DFT results

AuCa₃N (Pm-3m), at: M by PBEsol, harmonic → ω_min(M) (PBEsol, < 0 if imaginary) -32 cm-1
GdFeO3-type RhBiO₃ by DFT (r2SCAN) → formation energy per atom -1.07 eV atom⁻¹
Hf₂SiAsTe₂ (P-4m2) by DFT (r2SCAN) → net magnetic moment μ 0.00 μB/atom
MoNbO₅Cl (Pm) by r2SCAN, of the electrons alone, at long wavelengths → refractive index 2.091, birefringence Δn 0.173
Cu₃YCa₂O₆ (C2/m) by a learned potential, on a structure that the potential relaxed and DFT didn't → equilibrium volume V0 from ML force field relaxation only (no DFT relaxation) 11.66 Å^3/atom, MLIP formation energy (MLIP-relaxed structure, no DFT relaxation) -2.179 eV atom⁻¹, energy relative to competing phases from a machine-learning potential, on a geometry optimized with the potential but not with DFT 81 meV per atom
Hf₃HF₁₁ (P1) by DFT (r2SCAN) → formation energy per atom -3.73 eV atom⁻¹
GaCsO₂ (P-62c) by DFT (r2SCAN) → mean atomic volume 22.2 Å^3/atom
AgLaO₂ (R-3m), temperature: 300 by Boltzmann equation in r2SCAN → average κL (r2SCAN, 300 K) 8.4 W/m·K
Au₂ZnO₄ (I4₁/a) by DFT (r2SCAN) → theoretical density 10.38 g/cm3, ΔE vs. competing phases 11 meV per atom, energy of cohesion 3.37 eV atom⁻¹
BeCN2 (I-4m2) by DD-RSH-CAM → calculated bandgap energy 6.35 eV
sodium hydride (P6₃/mmc) by DFT (r2SCAN) → formation energy per atom -0.25 eV atom⁻¹ [measured: NaH (rock-salt, Fm-3m): formation enthalpy -56.3 kJ/mol, or -0.292 eV/atom (298 K)]
Bi₂DyO₄I (P4/mmm) by hybrid DFT (HSE06) (remark: 4f levels left out) → calculated bandgap energy 2.15 eV
Ruddlesden–Popper TiSmNaO₄ (P4/nmm) by hybrid DFT (HSE06) (remark: 4f levels left out) → calculated bandgap energy 4.26 eV
MoLiNaO₄ (Imma) by DFT-PBEsol → mean atomic volume 12.1 Å^3/atom
MgZnWN3 (Cc) by DFT (r2SCAN) → mean atomic volume 12.5 Å^3/atom
Al₂AuAgSe₄ (I-4) by hybrid DFT (HSE06) → calculated smallest valence-to-conduction band separation at the same k-point 1.69 eV
PaP₃ (C2/m) by DFT (r2SCAN) → mean atomic volume 19.2 Å^3/atom
K₃B₆O₁₀Br (R3m) by DFT (r2SCAN) → mean atomic volume 13.1 Å^3/atom [measured: volume 13.08 Å³/atom (293 K, diffraction)]
AuPd₂BaP (P4/nmm) by DFT (r2SCAN) → mean atomic volume 20.6 Å^3/atom
KGe₂H (P3m1) by Pollmann-Büttner model on r2SCAN, with the ions' screening → direct excitonic binding energy corrected for screening by lattice polarization 0.007 eV, direct exciton radius including ionic screening 86.4 Å
CrSeBr (Pmmn) by DFT (r2SCAN) → minimum directional electron effective mass 0.24 mₑ, electron effective mass in the heaviest direction 12.41 mₑ, electron DOS mass 2.01 mₑ, energy of the next band above the CBM at the same k-point, relative to the CBM 0.22 eV, smallest splitting between the lowest and next conduction bands near the conduction band minimum 0.00 eV, smallest principal effective mass of holes 0.08 mₑ
DyAs (Fm-3m) by DFT (r2SCAN) → formation energy per atom -1.82 eV atom⁻¹ [measured: formation enthalpy -78.1 kcal/mol (NaCl structure)]
GeAs₄S₄ (I4₁/a) by r2SCAN+rVV10 → net magnetic moment μ 0.00 μB/atom
TaO₄Cl (P2₁) by DFT-PBEsol → net magnetic moment μ 0.00 μB/atom
CsCl-type ZnAg by anisotropic Eliashberg theory in r2SCAN → superconducting transition temperature from anisotropic Eliashberg theory with the r2SCAN functional 0.2 K
FeCaLiAs₂ (P2/m) by DFT (r2SCAN) → net magnetic moment μ 0.00 μB/atom
Au₂Ca₂SiAs (P-6m2) by r2SCAN+rVV10 → formation energy per atom -0.83 eV atom⁻¹
PdY₂Te₆ (C2/m) by r2SCAN+rVV10 → ωp,max 1.93 eV, ratio of the largest to the intermediate principal plasma frequency 1.3
Li2PdZnGa2 (P-3m1) by PBEsol, quasi-harmonic to first order → average linear thermal expansion coefficient at 300 K (PBEsol) 25.5 ppm/K, average Grüneisen parameter at 300 K (PBEsol) 2.06, PBEsol thermal pressure coefficient at 300 K 5.56 MPa/K
BiBeHBO4(OH) (P1) by DFT (r2SCAN) → calculated bandgap energy 4.43 eV
Li3TaS4 (I-42m) by DFT (r2SCAN) → bulk modulus K 31 GPa
Li4H3 (R3m) by rev-vdW-DF2 → formation energy per atom -0.36 eV atom⁻¹